* Ag (space group Fm-3m): SevenNet-0 (machine-learned potential) modulus of rigidity (Hill average) 15.75 GPa, VRH Young's modulus 44.67 GPa, elastic stiffness coefficient c11 104.2 GPa, elastic stiffness coefficient c12 84.41 GPa, elastic stiffness coefficient c44 21.49 GPa; vs experiment: shear modulus 30 GPa (polycrystal, annealed, commercial purity), Young's modulus 76 GPa (fcc), C11 124 GPa (single crystal, 300 K), C12 93.67 GPa (300 K, adiabatic), C44 46.1 GPa (A1, single crystal, 298 K, adiabatic)
* zincblende GaP: GFN1-xTB (tight binding) modulus of rigidity (Hill average) 39.14 GPa, VRH Young's modulus 98.68 GPa, elastic stiffness coefficient c11 105.3 GPa, elastic stiffness coefficient c12 50.38 GPa, elastic stiffness coefficient c44 49.62 GPa, isotropic Poisson ratio (VRH) 0.261; vs experiment: shear modulus 56.5 GPa, Young's modulus 140 GPa, C11 142 GPa (cubic, single crystal, 298 K), C12 63.98 GPa (single crystal, 300 K), C44 70.33 GPa (single crystal, 300 K), Poisson's ratio 0.305 (298 K)
* Cd6S4TeSe (space group R3, #146): Stillinger-Weber (force field) modulus of rigidity (Hill average) 34.62 GPa, VRH Young's modulus 86.19 GPa, elastic stiffness coefficient c11 104.5 GPa, elastic stiffness coefficient c12 34.42 GPa, elastic stiffness coefficient c13 30.09 GPa, elastic stiffness coefficient c33 108.7 GPa
* PbSrTi2O6 (space group Fm-3m, #225): LDA modulus of rigidity (Hill average) 114.3 GPa, VRH Young's modulus 288.8 GPa, elastic stiffness coefficient c11 362.6 GPa, elastic stiffness coefficient c12 123.9 GPa, elastic stiffness coefficient c44 111.0 GPa
* Al4NP2Sb (space group P-4m2, #115): PET-OMAD-S (machine-learned potential) modulus of rigidity (Hill average) 35.77 GPa, VRH Young's modulus 94.63 GPa, elastic stiffness coefficient c11 130.8 GPa, elastic stiffness coefficient c12 76.15 GPa, elastic stiffness coefficient c13 72.04 GPa, elastic stiffness coefficient c33 105.1 GPa
* Pb3SSeTe (space group P3m1, #156): PBEsol modulus of rigidity (Hill average) 29.50 GPa, VRH Young's modulus 74.51 GPa, elastic stiffness coefficient c11 90.17 GPa, elastic stiffness coefficient c12 27.04 GPa, elastic stiffness coefficient c13 40.84 GPa
* In2GaAlS6 (space group P-6m2): SevenNet-l3i5 (machine-learned potential) modulus of rigidity (Hill average) 25.05 GPa, VRH Young's modulus 67.66 GPa, elastic stiffness coefficient c11 107.7 GPa, elastic stiffness coefficient c12 76.63 GPa, elastic stiffness coefficient c13 49.92 GPa, elastic stiffness coefficient c33 112.2 GPa
* ordered Ta0.5Nb0.5N (space group P-6m2, #187): MACE-MPA-0 (machine-learned potential) modulus of rigidity (Hill average) 174.5 GPa, VRH Young's modulus 457.5 GPa, elastic stiffness coefficient c11 672.0 GPa, elastic stiffness coefficient c12 279.0 GPa, elastic stiffness coefficient c13 233.7 GPa, elastic stiffness coefficient c33 801.3 GPa